First-principles data

| Compound | Space group | Case | Method | Remark | Result | expt. |
|---|---|---|---|---|---|---|
| hafnium titanium selenide (HfTiSe$_4$) | P2/m, no. 10 | +2% biaxial strain in the (100) plane | r2SCAN+D3(BJ) | without LO-TO splitting | maximum zone-center phonon frequency (no LO-TO splitting) 263 cm^-1 | - |
| rubidium lutetium indium iodide (RbLuIn$_2$I$_6$) | R3, no. 146 | - | hybrid DFT (HSE06) | - | calculated minimum vertical band gap 3.553 eV; arithmetic mean of the Voigt and Reuss shear moduli 2.34 GPa; E$_{VRH}$ 6.50 GPa; second-order elastic constant C$_{11}$ 13.96 GPa; second-order elastic constant C$_{12}$ 11.01 GPa; second-order elastic constant C$_{13}$ 7.59 GPa | - |
| copper hafnium phosphide (Cu$_2$HfP$_2$) | P-3m1, no. 164 | - | LAK | - | atomic volume 15.7 A^3/atom | - |
| L12 yttrium trialuminide | Pm-3m, no. 221 | - | hybrid DFT (HSE06) | - | N(E) within ~0.2 eV of E$_F$ 0.246 states/eV per atom; Fermi velocity averaged over the Fermi surface 9.866 10⁵ m/s | - |
| Zr2N2S | P-3m1 | -1.6% uniaxial strain along [0001] | M06-2X | - | calculated minimum vertical band gap 5.218 eV | - |
| FeSi2 | P42/mnm | on the lattice of FeGe2 | DFT (r2SCAN) | - | average nearest-neighbor distance 2.306 Å; average nearest-neighbor distance at the 3-coordinate Si site 2.310 Å | - |
| intermetallic Zr$_2$MoAu | Fm-3m, no. 225 | - | MS-B86bl | - | calculated E$_g$ 0.00 eV | - |
| strontium calcium titanium oxide (SrCaTi$_2$O$_6$) | R3, no. 146 | - | DFT (r2SCAN) | - | ω$_{max}$(Γ) of the simulation cell 723.8 cm^-1; energy of mixing ΔE$_{mix}$ (reference states: CaTiO$_3$ and SrTiO$_3$, both in space group R-3) 0.098 meV per atom | - |
| intermetallic SrIrNi | Imma, no. 74 | - | DFT (LDA) | doubtful: it includes the strain energy of another functional's geometry | E$_f$ -0.19 eV per atom | - |
| Ag2Ga2GeO6 | C2/m | at 12 GPa | DFT-PBEsol | - | lowest zone-center optical phonon frequency (negative if imaginary) 47.46 cm^-1 | - |
| MoW3O12 | Pm | +0.8% biaxial strain in the (001) plane | hybrid DFT (HSE06) | - | lowest zone-center optical phonon frequency (negative if imaginary) -146.6 cm^-1 | - |
| potassium gallium scandium oxide (K$_2$GaScO$_4$) | P2/m, no. 10 | - | DFT (r2SCAN) | - | electron effective mass 0.40 m_0 | - |
| intermetallic Ni$_2$CuIn | I4/mmm, no. 139 | - | PET-OMat-S (machine-learned potential) | - | bulk elastic modulus 143 GPa | - |
| Ba$_2$InO$_3$F | P4/nmm, no. 129 | +1% biaxial strain in the (001) plane | hybrid DFT (HSE06) | - | calculated E$_g$ 3.60 eV | unstrained Ba2InO3F (P4/nmm): band gap = 4.28 eV (powder, diffuse reflectance) |
| intermetallic Sr$_2$PdGa$_3$ | Pmm2, no. 25 | - | hybrid DFT (HSE06) | doubtful: it includes the strain energy of another functional's geometry | E$_f$ -0.59 eV per atom | - |
| BaLaCa2Pt | P4/mmm | - | PET-OMat-S (machine-learned potential) | - | E$_f$ -0.47 eV per atom | - |